Calculated properties

We ran rev-vdW-DF2 on Zr₂N (space group No. 141) and found that its N(E) within ~0.2 eV of E_F is 0.428 states/eV per atom and its relative energy E_rel (reference: P42/mnm structure) is 4.71 meV/atom. When Ti₆PdPt (space group No. 200) (under biaxial strain of +1.5% in the (110) plane) is calculated with PBEsol, the lowest Γ-point phonon frequency excluding acoustic modes (imaginary reported as negative) is 121.3 cm⁻¹. When WNb₃C₄ (space group No. 187) is calculated with BEEF-vdW, the N(E) within ~0.2 eV of E_F is 0.749 states/eV per atom. When TaMo₇ (space group No. 139) is calculated with EAM (force field), the G_H is 116.6 GPa, the VRH Young's modulus is 304.1 GPa, the elastic stiffness coefficient c11 is 412.6 GPa, the elastic stiffness coefficient c12 is 191.4 GPa, the elastic stiffness coefficient c13 is 174.2 GPa and the elastic stiffness coefficient c33 is 422.9 GPa. We ran AM05 on Mg₃Au₂Ag₃ (space group No. 189) and found that its average volume per atom is 17.7 Å^3/atom. When Cs₃KRb₂Au₃Cl₃ (space group No. 8) is calculated with r2SCAN, the theoretical band gap is 3.12 eV. When Li (space group Im-3m) (-1.2% uniaxial strain along [001]) is calculated with WC, the theoretical band gap is 0.00 eV. In experiments on unstrained Li (bcc, Im-3m), the band gap is 0 eV (a metal, no gap). We ran r2SCAN on Ag₂ZnGa (space group No. 65) and found that its N(E) within ~0.2 eV of E_F is 0.257 states/eV per atom and its average Fermi velocity is 10.84 10⁵ m/s. We ran PET-OMat-S (machine-learned potential) on ZnP (space group No. 2) and found that its ΔH_f is -0.16 eV atom⁻¹. When KAuF₄ (space group No. 140) is calculated with r2SCAN, the average volume per atom is 17.0 Å^3/atom. In experiments on it, the volume is 17.01 Å³/atom (diffraction). We ran HSE06 on Cd3HgZn2Te6 (space group P3m1) (at 1.5 GPa) and found that its volumetric strain is -3.285 %. We ran HSE06+D3(BJ) on Pd₃TeSe₅ (space group No. 156) and found that its ΔH_f is -0.35 eV atom⁻¹.